SnGe3 in R3m, In substituting for Sn, 14.3% In / r²SCAN / average DOS within approximately ±0.4 eV of the Fermi level 0.139 states/eV per atom
B4NP3 in P-43m / GGA-PBE / theoretical maximum gap around the Fermi energy 0.601 eV / theoretical occupied-unoccupied gap 0.601 eV
CrNb3S6 (chromium niobium sulfide) in P6322, neutral Nb-site vacancy (VNb) (site 1 of 2), 40-atom supercell, elemental reference states / SevenNet-0 (machine-learned potential) / E_form 4.20 eV
RhCu in P-6m2, (11-20) surface, 5.3 Å film / LDA / average DOS within approximately ±0.2 eV of the Fermi level 1.729 states/eV per atom
H8La5O8Y3 in P-4m2 / vdW-DF-cx (remark: doubtful: it includes the strain energy of another functional's geometry) / energy relative to the composition-weighted average of LaOH and YOH in their P4/nmm forms 19.77 meV per atom
Co2CSe in Pmn21, (100) surface, 8.3 Å film / GGA-PBE / average DOS within approximately ±0.2 eV of the Fermi level 0.523 states/eV per atom
BaLa2HfO6 (barium lanthanum hafnium oxide), (001)-cut slab, thickness t ≈ 9 Å (ordered-cell indices), Bi substitution at the outermost La sites / HSE06@PBE / theoretical band gap 4.21 eV
Sb2Se2Te in C2/m / LDA / cell volume per atom 27.3 A^3/atom; vs observed: Sb2Se2Te (R3m): volume = 28.79 Å³/atom (diffraction)
MoPt2-type Ni2V(010) surface, t_film = 7.1 Å / GGA-PBE / average nearest-neighbor distance 2.480 Å / slab thickness between the outermost nuclei 5.343 Å / separation of the closest pair of atoms 2.451 Å
BaAl2Si2O8 in P-3, Sn substituting for Si, 1 in 6 / HSE06@PBE / theoretical maximum gap around the Fermi energy 5.866 eV / theoretical occupied-unoccupied gap 5.866 eV
β-GaSe in P63/mmc, Sb substituting for Se, 1 in 16 / LDA (remark: doubtful) / net spin magnetisation per cell 0.020 μB / max. atomic spin moment m_s 0.003 μB
FeB-type SiTi(100) surface, t_film = 12.9 Å / GGA-PBEsol / surface energy per unit area 2.61 J/m²
intermetallic CoPd, (001)-cut slab, ≈9-Å-thick layer, film plane {311} in the underlying cubic frame / GGA-PBE / average DOS within approximately ±0.2 eV of the Fermi level 1.230 states/eV per atom / spin polarization near E_F -76.97 % / max. atomic spin moment m_s 2.006 μB
cerussite (CO3Pb) in Pnma, (010) surface, t_film = 5.2 Å / WC / CBM depth below vacuum 2.71 eV
BaAg2SnSe4 (barium silver tin selenide) in I222 / SCAN (remark: doubtful) / theoretical maximum gap around the Fermi energy 0.508 eV; vs observed: band gap = 1.42 eV (298 K, diffuse reflectance)
TaVN2 (tantalum vanadium nitride) in P-6m2, neutral Ta-site vacancy (v_Ta), calculated in a cell of 36 atoms / revTPSS (remark: doubtful: the average over energy may be far from the value at the Fermi level itself, and can even change the other way) / average DOS within approximately ±0.4 eV of the Fermi level 0.244 states/eV per atom
Cd2Se2Te3Zn3(11-20) surface in R3m, t_film = 4.4 Å / GGA-PBE / ionization potential (IP) 5.58 eV
BaSrF2I2 in Imma / GGA-PBEsol (remark: doubtful: it includes the strain energy of another functional's geometry) / energy relative to the composition-weighted average of BaFI and SrFI in their P4/nmm forms 15.73 meV per atom
Ge7SiSn2 in Cm / r²SCAN / cell volume per atom 24.8 A^3/atom
C2N3Ti5 in R-3m / GGA-PBE / average DOS within approximately ±0.4 eV of the Fermi level 0.325 states/eV per atom
α-Ti(11-20) surface, t_film = 5.9 Å / GGA-PBEsol (remark: doubtful: it includes the strain energy of another functional's geometry) / surface energy per unit area 2.24 J/m²; vs observed: Ti (P63/mmc): mean surface energy = 1.7 J/m²
Ga4SSe3 in P3m1, Te on the Se site (TeSe) (site 2 of 3), on 1 of 12 sublattice sites / PBE+D3(BJ) / lattice parameter a 3.747 Å / c 15.88 Å / average distance from the impurity site to the 3 nearest atoms 2.616 Å / atomic volume change ΔΩ/Ω_0 1.644 %
HgMg2SeTe2 in Imm2 / GGA-PBEsol / theoretical band gap 0.94 eV
3R-MoS2, atomically thin sheet, 3 monolayers / PBE+D2 (remark: doubtful) / CBM depth below vacuum 4.19 eV; vs observed: MoS2 (P63/mmc): electron affinity = 4 eV
TaW5Nb2C6 in Pm / GGA-PBEsol / formation enthalpy -0.25 eV per atom
Mg6CdZnO8 (magnesium cadmium zinc oxide) in P4/mmm, neutral Mg-site vacancy (VMg) (site 1 of 3), calculated in a cell of 32 atoms / GGA-PBE (remark: doubtful: the moment doesn't fit the electron count, so bands are partly filled on this k-mesh) / net spin magnetisation per cell 1.377 μB / max. atomic spin moment m_s 0.117 μB
fcc Ag(001) surface, t_film = 10.4 Å / LDA (remark: doubtful: it includes the strain energy of another functional's geometry) / surface energy per unit area 1.23 J/m²; vs observed: Ag (Fm-3m): mean surface energy = 1.1 J/m²
CrN (chromium nitride) in I4/mmm, neutral Cr-site vacancy (VCr), 32-site supercell, μ_Cr at the Cr-rich limit / GGA-PBE (remark: doubtful: it includes the strain energy of another functional's geometry) / E_form 0.89 eV
InGaSe2 (indium gallium selenide) in R3m, Sb on the Se site (SbSe) (next to 3 In), on 1 of 14 sublattice sites / PBE+D3(BJ) / lattice parameter a 3.938 Å / c 24.03 Å / average distance from the impurity site to the 3 nearest atoms 2.760 Å / atomic volume change ΔΩ/Ω_0 0.735 %
Nb4FeSe8 in C2/m, sheet, 2 layers / GGA-PBE (remark: doubtful) / electron work function 5.50 eV
Ge3Si4Sn in P3m1, As on the Ge site (AsGe) (site 1 of 3), on 1 of 12 sublattice sites / MACE-MPA-0 (machine-learned potential) / substitution energy E_sub -0.01 eV
TaNbCN in P3m1, neutral N interstitial, 36-atom cell / GGA-PBEsol / largest displacement of a host atom 0.694 Å